## trigonal Ti6C in P-31m, no. 162, cell parameters taken from Ti6N
HSE06 results
lowest zone-center optical phonon frequency (negative if imaginary): 154.5 cm⁻¹

## tetragonal Na2YbCl4 in I4/mmm, no. 139
r2SCAN results
density: 2.924 g/cm3
mean NN distance: 2.623 Å
a-axis lattice constant: 5.306 Å
lattice parameter c: 14.55 Å
Na-site bond length averaged over the 9 nearest neighbours: 3.462 Å

## tetragonal SrRuGa in P4/nmm, no. 129
PBEsol results
density: 6.187 g/cm3
mean NN distance: 2.689 Å
a-axis lattice constant: 4.544 Å
lattice parameter c: 6.717 Å
Ru-site bond length averaged over the 4 nearest neighbours: 2.484 Å

## Sb2SeSTe in Cc
r2SCAN results
remark: without LO-TO splitting
highest phonon wavenumber at q = 0 (without LO–TO splitting): 317 cm⁻¹

## rhombohedral CuInAlGa3O8 in R3m, no. 160
MACE-MPA-0 (machine-learned potential) results
heat of formation: -1.94 eV per atom

## tetragonal ordered GaAs0.8Sb0.2 in I-4m2, no. 119, cell parameters taken from In5As4Sb
PET-MAD-S 1.6 (machine-learned potential) results
lowest zone-center optical phonon frequency (negative if imaginary): 51.85 cm⁻¹

## tetragonal ordered Ga0.2Al0.8As in I-4m2, no. 119
optB86b-vdW results
electron band mass: 0.12 m_e

## trigonal BaSrCd2Zn2 in P-3m1, no. 164
LDA results
volume per atom: 26.7 Å³ per atom

## CuBC4N4 in P-43m, -4.5% uniaxial strain along [001]
evGW0@PBEsol results
computed electronic band gap: 5.72 eV

## Pt2CuIn in I4/mmm
PET-OMAD-S (machine-learned potential) results
compression modulus: 185 GPa

## orthorhombic Sr2Ag2Al in Immm, no. 71
PBEsol results
elastic Debye temperature θ_D: 216.7 K

## cubic Ti3AuN in Pm-3m, no. 221, +2% (001) biaxial strain
HSE06 results
computed electronic band gap: 0.00 eV

## Hf3S3Se2Te in R3
LDA results
heat of formation: -1.42 eV per atom

## trigonal ordered MgS0.5Te0.5 in P3m1, no. 156
HSE06 results
computed direct gap E_g,dir: 2.382 eV

## tetragonal Fr2KSbH2F4 in I4/mmm, no. 139
HSE06 results
heat of formation: -1.69 eV per atom

## Rb4Se3S in P3m1
HSE06 results
density: 3.314 g/cm3
mean NN distance: 2.914 Å
a-axis lattice constant: 5.491 Å
lattice parameter c: 11.72 Å
Rb-site bond length averaged over the 6 nearest neighbours: 3.503 Å

## tetragonal Y3CoZn2 in P4/mmm, no. 123
PBEsol results
lowest zone-center optical phonon frequency (negative if imaginary): 68.45 cm⁻¹

## hexagonal MoO3 in P63, no. 173, +2.4% (10-10) biaxial strain
PBEsol results
volume per atom: 12.6 Å³ per atom
experiment: unstrained MoO3 (Pnma): volume 12.69 Å³/atom (diffraction)

## cubic ZrMoZn4 in F-43m, no. 216, +0.5% (111) biaxial strain
LAK results
N(E) within ~0.2 eV of E_F: 0.398 states/eV per atom

## hexagonal Ta2P3 in P-6m2, no. 187
optPBE-vdW results
N(E) within ~0.2 eV of E_F: 0.662 states/eV per atom
G_VRH: 76.92 GPa
isotropic Young's modulus in the Voigt–Reuss–Hill (VRH) scheme: 195.3 GPa
C11: 194.6 GPa
C12: 57.75 GPa
C13: 132.8 GPa

## In2Al3P3Sb2 in R3m
LDA results
remark: doubtful: it includes the strain energy of another functional's geometry
heat of formation: -0.24 eV per atom

## monoclinic MgPbSn2S3Se in Pm, no. 6
PBEsol results
density: 5.618 g/cm3
mean NN distance: 2.734 Å
a-axis lattice constant: 6.988 Å
b-axis length: 4.051 Å
lattice parameter c: 7.092 Å
β angle of the conventional unit cell: 108.5 degrees

## Al3GaN4 in P63mc
r2SCAN results
density: 4.030 g/cm3
mean NN distance: 1.895 Å
a-axis lattice constant: 6.247 Å
lattice parameter c: 5.040 Å
average distance between Al and its 4 nearest neighbours: 1.891 Å
average distance between Ga and its 4 nearest neighbours: 1.950 Å

## trigonal MgCdZn2S4 in P3m1, no. 156
r2SCAN results
computed electronic band gap: 2.22 eV